First-principles data

Compound; Symmetry; Case; Method; Magnetic moment [μB per atom]; experiment
CrOBrCl3; P1; on the lattice of MoOBrCl3; MVS; 0.17; -
full-Heusler FeCo2Ga; -; biaxially strained by -0.8% in the (001) plane; mBEEF; 1.26; unstrained FeCo2Ga (Fm-3m): saturation moment per atom 1.292 μB
CrFe2ZnN; P4/mmm, No. 123; -; DFT-LDA; 0.49; -
NaMoIn2F6; P4/mmm, No. 123; P4/mmm atomic arrangement with 33% mixed pairs; DFT-LDA; 0.30; -